SevenNet-l3i5 (machine-learned potential) gives SnSiO4 (space group No. 65) a volume per atom of 10.1 Å³ per atom.
PBE gives PbGeBr4 (space group No. 12) a volume per atom of 31.3 Å³ per atom.
PBE+rVV10L predicts that PbSiP2 (space group No. 160) has a volume per atom of 26.4 Å³ per atom.
PET-MAD-S 1.6 (machine-learned potential) gives Ga2InSb3 (space group No. 156) a volume per atom of 30.9 Å³ per atom.
LAK predicts that RuCoIr2Si8 (space group P2/m) has a volume per atom of 14.6 Å³ per atom.
LDA gives TaMoN2 (space group No. 123) a volume per atom of 10.0 Å³ per atom.
PBE+D3(BJ) predicts that chromium trioxide (CrO3) (space group No. 40) (uniaxial [001] strain of -0.75%) has a volume per atom of 14.5 Å³ per atom. Experiment gives unstrained CrO3 (Ama2) a volume of 14.71 Å³/atom (diffraction).
rigid-ion Morse (force field) gives Ruddlesden-Popper Sr2ZrO4 (space group No. 139) a volume per atom of 15.8 Å³ per atom.